Formula; Space group; System; Theory; Remark; Result; lab value
(010) Ti6CN5 surface; No. 12; 13.6 Å thick; optB88-vdW; -; mean density of states in a window of roughly ±0.2 eV centred on E_F 0.400 states/eV per atom; -
Ti2CoAuGe2; No. 31; -; MACE-MPA-0 (machine-learned potential); -; average volume per atom 15.4 Å³ per atom; -
AlBN2; Pmc21; -; PET-OMat-S (machine-learned potential); -; average volume per atom 8.2 Å³ per atom; -
1T-TiSe2; No. 164; 2D sheet, 2-layer slab; r2SCAN+rVV10; -; work function φ 5.50 eV; -
PbFCl-type ZrOS; -; -; GGA-PBE; -; calculated direct gap E_g,dir 0.790 eV; -
(0001) alpha-quartz SiO2 surface; No. 152; 7.3 Å thick; DFT-LDA; -; EA 5.22 eV; SiO2 (amorphous): electron affinity 0.9 eV (298 K)
(11-20) FePd surface; No. 166; 5.3 Å thick; GGA-PBEsol; -; total magnetic moment per atom 1.65 μ_B/atom; -
MnSe; No. 166; neutral native Se interstitial, 28-site supercell; GGA-PBEsol; -; calculated energy gap between occupied and unoccupied states 0.000 eV; -
GaS; No. 160; 2D sheet, 2-layer slab; DFT-LDA; -; ionisation energy 6.11 eV; GaS (P63/mmc): ionisation energy 6.5 eV
(010) SnSi2 surface; No. 44; film thickness: 18.6 Å, termination: H; WC; -; EA 3.92 eV; -
HfGe3Si2N8; Pm; -; PET-OMat-S+D3(BJ) (machine-learned potential); -; average volume per atom 12.5 Å³ per atom; -
Ga3Te2Se; No. 8; -; DFT-LDA; -; electron effective mass 0.19 m_e; -
stibnite Sb2S3; Pnma; sheet, 2 layers; r2SCAN+rVV10; -; ionisation energy 5.63 eV; -
PdPtS2; No. 98; -; vdW-DF2; -; E_f -0.55 eV/atom; -
HfZrSn2S8; No. 6; 2D sheet, 2-layer slab; rev-vdW-DF2; -; electron effective mass 0.67 m_e; -
Ni; No. 166; neutral H at an interstitial site, +1.6% biaxial (111) strain, 27-atom supercell, elemental reference states; PW91; doubtful: it includes the strain energy of another functional's geometry; formation energy E_f 0.03 eV; -
Mg4SnSiGe2O12; No. 1; -; rigid-ion Morse (force field); -; Debye temperature from elastic wave velocities 526.5 K; -
HfSeTe; No. 156; 2D sheet, 1-layer-thick film; r2SCAN+D3(BJ); -; cleaving energy 0.33 J m-2; -
Be2Mg2ZnO5; No. 44; -; LAK; doubtful: it includes the strain energy of another functional's geometry; excess enthalpy over a mechanical mixture of Imm2 Be2Zn3O5 and Imm2 Be2Mg3O5 -5.102 meV/atom; -
BAlP2; No. 156; Sc atom occupying an Al lattice site, on 1 of 9 sublattice sites; GGA-PBE; -; energy of substitution 0.20 eV; -
AlGaB2P4; No. 156; neutral antisite B on the P sublattice (site 2 of 4), 32-atom supercell, referenced to the pure elements; GGA-PBEsol; -; formation energy E_f 1.55 eV; -
TiNbRu4Al2; No. 166; -; GGA-PBEsol; -; average volume per atom 14.0 Å³ per atom; -
Co2NiRhAg4Cu8; No. 99; -; PET-OMat-S (machine-learned potential); -; average volume per atom 13.3 Å³ per atom; -
AlPN2; -; Ge atom occupying an Al lattice site in a sheet, doped with 12.5% germanium; GGA-PBE; doubtful; "M_tot per cell 0.110 Bohr magnetons; maximum atom-resolved spin moment 0.006 Bohr magnetons"; -
MnNiCl2I2; No. 8; 2D sheet, 1-layer-thick film; rev-vdW-DF2; -; cleaving energy 0.24 J m-2; -
wurtzite InN; P63mc; -; GGA-PBE; -; average volume per atom 16.0 Å³ per atom; volume 15.39 Å³/atom (diffraction)
sanmartinite (ZnWO4); -; (001) facet, 10.0 Å thick; GGA-PBEsol; -; calculated direct gap E_g,dir 3.353 eV; -
YGe2TaO8; No. 82; -; r2SCAN meta-GGA; -; calculated bandgap energy 3.94 eV; -
CoB; No. 62; -; SevenNet-0 (machine-learned potential); -; average volume per atom 7.7 Å³ per atom; volume 7.86 Å³/atom (diffraction)
(010) Ga3PAsSb surface; No. 44; 4.1 Å thick; WC; -; ionisation energy 4.66 eV; -
(110) zinc-blende GaN surface; No. 216; 8.0 Å thick; PBE0@PBE; -; EA 3.73 eV; GaN (P63mc): electron affinity 4.1 eV
Li2PdO2; Immm; (010) surface, 3.8 Å film; HSE06@PBE; -; calculated direct gap E_g,dir 3.003 eV; -